DFT results

Calculations on HgAu2I4 [I41/a, no. 88] with PBE yield a volume of 107.1 A^3/atom.
With r²SCAN, we obtain for Ca2BeP2 [Pmmn, no. 59] a volume of 20.5 A^3/atom.
With PBE, we obtain for NaH2F3 [Cmcm, no. 63] a volume of 12.2 A^3/atom.
Calculations on Na2Nb3O6 [P-62m, no. 189] with r²SCAN yield a volume of 12.0 A^3/atom.
Calculations on Cs2TeF6 [P-3m1] with PBE yield a volume of 21.9 A^3/atom.
Calculations on Au3AsSe [R3m, no. 160] with r²SCAN+D4 yield a volume of 22.4 A^3/atom.
Calculations on Sc5NiSi2 [Ama2, no. 40] with r²SCAN yield a volume of 19.3 A^3/atom.
Calculations on GdIr3 [P63/mmc, no. 194] with r²SCAN yield a volume of 17.7 A^3/atom.
With r²SCAN+U, we obtain for CuMnTeO6 [C2, no. 5] a volume of 10.7 A^3/atom.
With r²SCAN, we obtain for Ba2Fe2O5 (dibarium ferrite) [Pmma, no. 51] a volume of 14.6 A^3/atom.
Calculations on CuAlSnS4 [I-4, no. 82] with r²SCAN yield a volume of 21.9 A^3/atom.
With r²SCAN, we obtain for K3NaOs2O9 [P63/mmc] a volume of 14.7 A^3/atom. As measured, it has a volume of 14.87 Å³/atom (293 K, diffraction).
With r²SCAN, we obtain for Mn5GeSb2 [P21/m, no. 11] a volume of 18.7 A^3/atom.
With r²SCAN+rVV10, we obtain for RbAgHfTe3 [P21/m, no. 11] a volume of 31.8 A^3/atom. In the lab, RbAgHfTe3 (P21/m) shows a volume of 31.51 Å³/atom (diffraction).
Calculations on La13Mn2Ag4 [Immm, no. 71] with r²SCAN yield a volume of 32.5 A^3/atom.
With r²SCAN, we obtain for Ba2RuO3(BO3) [P4bm, no. 100] a volume of 13.3 A^3/atom.
With r²SCAN, we obtain for RbKNaAs [F-43m, no. 216] a volume of 29.9 A^3/atom.
Calculations on LiTlS2 [I-42d, no. 122] with PBE yield a volume of 24.4 A^3/atom.
Calculations on Fe3GeO6 [Cc, no. 9] with r²SCAN+U yield a volume of 10.8 A^3/atom.
Calculations on ZnCo(PO4)(OH) [P-1] with r²SCAN+U yield a volume of 11.8 A^3/atom.
Calculations on LiSrP7 [P213, no. 198] with r²SCANh yield a volume of 26.1 A^3/atom.
With r²SCAN, we obtain for RbCrCl3 [C2/m] a volume of 26.8 A^3/atom.
Calculations on Ca2MgMo3O8 [C2/m, no. 12] with r²SCAN+U yield a volume of 13.2 A^3/atom.
With r²SCAN, we obtain for Ba3Mn2Ni4P6 [I4/mmm, no. 139] a volume of 19.3 A^3/atom.
With r²SCANh, we obtain for K3Mg4Se4Br3 [Cmc21, no. 36] a volume of 30.9 A^3/atom.
Calculations on CdIn4P4Se [R3m, no. 160] with HSEsol yield a volume of 25.6 A^3/atom.
Calculations on Li2ZnSiO4 [I-42m] with r²SCAN yield a volume of 10.0 A^3/atom.
Calculations on LiAgCu2Se2 [P4mm, no. 99] with r²SCAN yield a volume of 16.9 A^3/atom.
With r²SCAN+rVV10, we obtain for FeSi-type cobalt monosilicide a volume of 10.5 A^3/atom.
With r²SCAN, we obtain for LaGdBe2O5 [P-1, no. 2] a volume of 11.0 A^3/atom.
Calculations on Cs2HfAl2As4 [P42/mcm] with r²SCAN+rVV10 yield a volume of 29.7 A^3/atom.
With r²SCAN, we obtain for CaLaMgTaO6 [Pc, no. 7] a volume of 12.3 A^3/atom.